As3B2In [Fmm2]; rev-vdW-DF2; ρ 4.714 g/cm3; average nearest-neighbour interatomic distance 2.060 Å; cell parameter a 7.104 Å; cell length b 11.20 Å; lattice parameter c 6.395 Å; mean As-site bond distance (CN = 2) 1.983 Å
PbSiSn [Cm]; PET-MAD-S 1.6 (machine-learned potential); bulk modulus B0 46 GPa
S5SeZr3, 2D sheet; PET-OMAD-S (machine-learned potential); average two-dimensional elastic modulus E2D 66.22 N/m
GeO6Si2 [C222], +0.5% uniaxial strain parallel to [001]; r2SCAN; cell parameter a 5.110 Å; cell length b 9.002 Å; lattice parameter c 5.686 Å; ρ 2.854 g/cm3; average nearest-neighbour interatomic distance 1.623 Å; min. Ge–1NN distance 1.727 Å
AlGaNP [P3m1], ε = +2.4% along [11-20], all other strain components zero; PBEsol (remark: without LO-TO splitting); highest optical phonon frequency at Γ 655 1/cm
Al4C5HfZr [R3m], external pressure of 1.5 GPa; BLYP; computed band-gap energy 0.00 eV
Ni3Sn4 [C2/m]; PET-OMat-S (machine-learned potential); cell volume per atom 18.2 Å³ per atom [measured: volume 17.86 Å³/atom (diffraction)]
alpha-quartz SiO2 [P3221]; PET-OMat-S (machine-learned potential); energy difference ΔE with respect to the P1 phase -33.10 meV/atom